Within r2SCAN+rVV10, TiSbTe4 [C2/m] is found to have a monolayer strain on release from the crystal of -1.6 %, an interlayer d-spacing of the bulk of 6.32 angstrom and a shortest interlayer contact of 3.61 angstrom.
In on Cd's site in CdBeTe2 [I-42d] was studied in r2SCAN+rVV10 with HSE06 band edges, where its zero-phonon line energy E_ZPL for capture of a hole by the defect with charge 0 equals 1.77 eV, its lattice relaxation energy for hole capture by the 0 charge state equals 0.35 eV, its mean phonon energy Eph for capture of a hole by the 0 charge state equals 23 meV, its Huang–Rhys factor (lower bound) for hole capture in the 0 charge state equals 15.0, its classical barrier for nonradiative hole capture in charge state 0 equals 1.46 eV and its emission maximum assuming radiative hole capture by a center of charge 0 equals 1.42 eV.
Cd on S's site in Cd3BeS4 [I-42m] was studied in r2SCAN with HSE06 band edges, where its zero-phonon line energy E_ZPL for capture of a hole by the defect with charge +1 equals 1.82 eV, its lattice relaxation energy for hole capture by the +1 charge state equals 0.56 eV, its mean phonon energy Eph for capture of a hole by the +1 charge state equals 22 meV, its Huang–Rhys factor (lower bound) for hole capture in the +1 charge state equals 25.6, its classical barrier for nonradiative hole capture in charge state +1 equals 0.70 eV and its emission maximum assuming radiative hole capture by a center of charge +1 equals 1.26 eV.
A self-trapped hole (STH) in dolomite-type CaSn(BO3)2 was studied in r2SCAN, where its E_trap equals 0.75 eV, its level energy relative to the VBM (E − E_VBM) equals 2.02 eV and its distortion energy E_dist equals 1.27 eV.
the BaZn5(110) surface [Cmcm] (terminated by half a layer of Zn, with Zn beneath) was studied in r2SCAN, where its E_vac − EF equals 3.22 eV.
As migration by the vacancy mechanism in AlN [P63mc] (wurtzite, on N's site, paired with a vacancy of N, charge +1) was studied in r2SCAN, where its migration energy barrier Em parallel to the (0 0 1) plane equals 4.89 eV, its highest transition-state energy among solute hops equals 3.44 eV and its upper bound to the energy barrier for migration in three dimensions equals 5.06 eV.
Within r2SCAN, Cu2In2O5 [Pna21] is found to have an average volume per atom of 11.9 A^3/atom. Experimentally, it has a volume of 11.85 Å³/atom (diffraction).
F at the C position adjacent to a Si vacancy in 4H-silicon carbide [P63mc] was studied in HSE06 (remark: v_Si(-4) may not be converged; v_Si can rearrange into a lower defect), where its Eb (Fermi level at the conduction band minimum, energy cost of separating the pair) equals 4.23 eV.
Within DD-RSH-CAM, Bi at the Pb position in lead bromide iodide (PbIBr) [Pnma] (remark: further charges may be stable) is found to have an ε(+/-) − Ev of 2.61 eV, an Ec − ε(+/-) of 1.02 eV, an ε(-/3-) − Ev of 2.91 eV and an Ec − ε(-/3-) of 0.71 eV.
Within r2SCAN+rVV10, CuC4NH3I [P-1] is found to have an E_exfol of 16.2 meV/Å^2, a per-atom exfoliation energy of 30 meV/atom, a single-layer ionization energy (IE) of 4.40 eV and a monolayer electron affinity χ of 3.60 eV.
Within r2SCAN with HSE06 band edges, Li on Be's site in Cd4BeS5 [I-4] (in the growth that favours it most) is found to have an energy of formation for net charge +1 with the electron chemical potential at the VBM of 0.97 eV and an energy of formation for net charge -1 with the electron chemical potential at the VBM of 1.68 eV.
Within r2SCAN with HSE06 band edges, N on O's site in SrMgP3O2N5 [P21/c] (site 4e at 0.21 0.09 0.13) is found to have a PL band width W(300 K) for electron capture by the 0 state of 0.73 eV.
Within HSE06, F at the S position in argyrodite-type Ag7TaS6 [Pc] (Wyck. 2a, frac. coords. 0.94 0.25 0.36) (remark: further charges may be stable) is found to have an ε(+/-) − Ev of 1.63 eV and an Ec − ε(+/-) of 0.06 eV.
Within r2SCAN+rVV10 with HSE06 band edges, a Te-on-Cd antisite in Cd4TeSe3 [P-43m] (in the growth limit that most favours this defect) is found to have an energy of formation for net charge +2 with the electron chemical potential at the VBM of 0.70 eV, an energy of formation for net charge +1 with the electron chemical potential at the VBM of 1.04 eV, an energy of formation for net charge 0 with the electron chemical potential at the VBM of 1.65 eV, an energy of formation for net charge -1 with the electron chemical potential at the VBM of 3.12 eV and an energy of formation for net charge -2 with the electron chemical potential at the VBM of 4.71 eV.
Within r2SCAN with HSE06 band edges, Li at the Sr position in Sr4Nb2O9 [P63/m] (4f position, fractional coordinates 1/3, 2/3, 0.14, growth conditions that best promote this defect) (remark: further charges may be stable) is found to have a midgap formation energy of 0.58 eV.
Within r2SCAN+rVV10 with HSE06 band edges, Er at the Sn position in berndtite (tin disulfide) [P-3m1] (in the growth limit that most favours this defect) is found to have an energy of formation for net charge +1 with the electron chemical potential at the VBM of 1.86 eV, an energy of formation for net charge 0 with the electron chemical potential at the VBM of 1.88 eV and an energy of formation for net charge -1 with the electron chemical potential at the VBM of 2.43 eV.